Computed values

According to r2SCAN+rVV10, orthorhombic perovskite barium hafnium sulfide has a calculated band gap of 1.53 eV.

At the r2SCAN+rVV10 level, Cd3AsI3 (Pmm2) shows a calculated band gap of 1.41 eV.

According to HSE06, Na₂TcF₆ (P4₂/mnm) has a calculated band gap of 4.40 eV.

At the r2SCAN level, tungsten dinitride (P6₃/mmc) shows a calculated band gap of 1.42 eV.

At the r2SCAN+D4 level, NO2 (Cmc21) shows a calculated band gap of 2.36 eV.

At the PBE level, RbNaSiF6 (F-43m) shows a calculated band gap of 6.93 eV.

In experiments on VO2 (monoclinic M), the band gap is 0.7 eV (approximate, insulating low-temperature phase). At the PBE level, vanadium(IV) oxide (Pnma) shows a calculated band gap of 0.00 eV.

In experiments on LiMgN (alloy, Fm-3m), the band gap is 3.2 eV (photoacoustic spectroscopy). At the HSE06 level, LiMgN (F-43m) shows a calculated band gap of 3.53 eV.

Experimentally, CrTaO4 (alloy, P42/mnm) has a band gap of 2.82 eV (UV-vis diffuse reflectance). At the r2SCAN level, chromium(III) tantalate (I4₁md) shows a calculated band gap of 2.23 eV.

According to r2SCAN, MgB4O7 (Pmn21) has a calculated band gap of 6.02 eV.

According to r2SCAN, La₂LuSi₂ (P4/mbm) has a calculated band gap of 0.00 eV.

According to PBE, YCo(BO₃)₂ (R3̄) has a calculated band gap of 1.20 eV.